formula & symmetry & case & functional & remark & result & experimental value \\
\hline
Cr3MnSi4 & R3 & -1.6% biaxial strain in the (0001) plane & DFT-PBE & doubtful & net moment 0.22 μB/atom & - \\
hexagonal K₃Sb & - & - & GW (G0W0@PBEsol) & - & calculated band gap 0.75 eV & band gap 1.1 eV (hexagonal, n-type photocathode) \\
α-Si3N4 & P31c & - & DFT-PBEsol & - & volume 10.6 Å³/atom & volume 10.49 Å³/atom (diffraction) \\
Rb₃FeCo₂F₉ & P6₃/mmc, hexagonal & - & PBE+U & - & volume 15.5 Å³/atom & - \\
SrO₂ & I4/mmm, tetragonal & - & DFT-PBE & - & volume 14.5 Å³/atom & volume 13.76 Å³/atom (diffraction) \\
TaNbNi₂Al₄ & Cm, monoclinic & +1.5% biaxial strain in the (001) plane & DFT-PBEsol & - & lattice constant a 9.061 Å; lattice constant b 3.821 Å; lattice constant c 7.433 Å; density 7.122 g/cm³; mean distance to the nearest neighbour 2.636 Å; shortest distance from Ni to its first shell of neighbours 2.604 Å & - \\
FePtNi & P3m1, trigonal & - & DFT-PBEsol & - & density of states within about 0.2 eV of the Fermi level 0.888 states/eV per atom; mean Fermi velocity 3.964 10⁵ m/s; spin polarisation near the Fermi level -58.45 %; largest spin moment on one atom 2.841 μB & - \\
CoAgNi & P3m1, trigonal & -0.75% uniaxial strain along [0001] & DFT-r2SCAN & doubtful & net moment 0.00 μB/atom & - \\
Sn₃Sb₄ & P6₃/m, hexagonal & - & DFT (LDA) & - & shear modulus (Hill average) 1.71 GPa; Young's modulus (Hill average) 4.97 GPa; elastic constant C11 20.71 GPa; elastic constant C12 19.20 GPa; elastic constant C13 15.04 GPa; elastic constant C33 32.92 GPa & - \\
Ga2AlN3 & P63mc & - & DFT-PBE & - & energy of formation -0.75 eV/atom & - \\
Ti₄FeS₈ & F4̄3m, cubic & - & WC & doubtful: it includes the strain energy of another functional's geometry & energy of formation -1.34 eV/atom & - \\
brizziite (NaSbO₃) & - & -1% biaxial strain in the (0001) plane & DFT-r2SCAN & - & volume 12.7 Å³/atom & unstrained NaSbO3 (R-3): volume 12.92 Å³/atom (diffraction) \\